Q: What does r2SCAN give for CaRhH<sub>3</sub> [Pm-3m, cubic]?
A: The net magnetic moment is 0.0 μB/atom.

Task: estimate the r2SCAN result for FeNi<sub>9</sub>Ga<sub>2</sub> [P4/mmm, tetragonal].
Answer: bulk modulus 205 GPa

Task: estimate the r2SCAN result for Heusler Co2FeSn [Fm-3m].
Answer: formation energy -0.1 eV/atom

Task: estimate the r2SCAN+rVV10 result for In<sub>5</sub>Se<sub>6</sub> [C2/m, monoclinic].
Answer: bulk modulus 51 GPa

Task: estimate the r2SCAN result for Ti<sub>3</sub>Si<sub>2</sub> [P4/mbm, tetragonal].
Answer: computed band gap 0.0 eV

Q: What does r2SCAN+rVV10 give for the (111) facet of Gd<sub>2</sub>IrHg [Fm-3m, cubic]?
A: The work function is 3.1 eV.

Q: What does r2SCAN+U give for Cs<sub>2</sub>KMnF<sub>6</sub> [I4/mmm, tetragonal]?
A: The shear modulus is 18 GPa and the Young's modulus is 48 GPa.

Task: estimate the r2SCAN+rVV10 result for ordered GeTe<sub>0.75</sub>S<sub>0.25</sub> [Pc, monoclinic].
Answer: shear modulus 22 GPa and Young's modulus 53 GPa

Q: What does r2SCAN give for GdNbO<sub>4</sub> [C2/c, monoclinic]?
A: The volume is 13 Å³/atom.

Q: What does the RPA on the bulk modulus (on r2SCAN's orbitals) give for Zr5TcZn4 [P4/mmm]?
A: The bulk modulus by the RPA is 124.9 GPa.

Task: estimate the r2SCAN result for rock-salt HfN [Fm-3m, cubic].
Answer: density 13.80 g/cm³, cohesive energy 7.45 eV/atom and states at Fermi level 0.298 per eV per atom
Experimentally, it has a density of 14.1 g/cm³ and a cohesive energy of 8.03 eV per atom (NaCl type).

Task: estimate the r2SCAN result for scheelite-type ZrGeO<sub>4</sub>.
Answer: bulk modulus 226 GPa
Experiment gives ZrGeO4 (I41/a) a bulk modulus of 238 GPa (high-pressure angle-dispersive powder X-ray diffraction).

Q: What does HSE06 give for CsPt2S3 [R-3m]?
A: The computed band gap is 2.2 eV.

Task: estimate the r2SCAN result for the (114) facet of ScIr<sub>2</sub>B<sub>2</sub> [I4/mmm, tetragonal].
Answer: surface energy 2.1 J/m2

Task: estimate the r2SCAN result for Ca<sub>3</sub>Ni<sub>7</sub>B<sub>2</sub> [R-3m, rhombohedral].
Answer: net magnetic moment 0.0 μB/atom

Q: What does r2SCAN+rVV10 give for ordered MgTe<sub>0.25</sub>Se<sub>0.75</sub> [Pmn2<sub>1</sub>, orthorhombic]?
A: The formation energy is -1.3 eV/atom.

Q: What does r2SCAN+rVV10 give for YAlTe<sub>3</sub> [Cmc2<sub>1</sub>, orthorhombic]?
A: The volume is 34 Å³/atom.

Q: What does r2SCAN give for the (112) facet of LaMn<sub>2</sub>GeN [Cmcm, orthorhombic]?
A: The ionization energy is 3.7 eV.

Task: estimate the a learned potential, Reuss's bound at 300 K, on a structure that the potential relaxed and DFT didn't result for ZrSiO4 [I41/amd].
Answer: Reuss bulk modulus at 300 K by a learned potential 227.7 GPa
Experimentally, ZrSiO4 (I41/amd) has a bulk modulus of 227 GPa (zircon, single crystal, 298 K, assumed K' of 6.5; data considered anomalous, high-pressure X-ray diffraction).

Q: What does HSE06 give for Ba<sub>2</sub>CuO<sub>2</sub>Br [R-3m, rhombohedral]?
A: The computed band gap is 3.8 eV.

Task: estimate the r2SCAN+rVV10 result for Rb<sub>2</sub>LiCl<sub>3</sub> [Cmcm, orthorhombic].
Answer: density 2.88 g/cm³, energy above competing phases 2 meV/atom and cohesive energy 3.43 eV/atom

Q: What does diffusion Monte Carlo on cohesion (with LDA's fixed nodes, against r2SCAN) give for chalcopyrite NaPN<sub>2</sub> [I-42d, tetragonal]?
A: The correction by diffusion Monte Carlo to the cohesive energy is 0.01 eV per atom.

Task: estimate the r2SCAN+DMFT at 600 K result for Cu2NiO3 [Pmmn].
Answer: magnetic ions' share of the states at the poorer edge of the gap by DMFT, taken as 0 if there is no gap or a wide band sets it 53 %

Q: What does r2SCAN give for PdSe [P4<sub>2</sub>/m, tetragonal]?
A: The density is 7.68 g/cm³, the energy above competing phases is -22 meV/atom, the cohesive energy is 3.70 eV/atom and the states at Fermi level is 0.05 per eV per atom.
Measurements on it find a density of 7.8 g/cm³.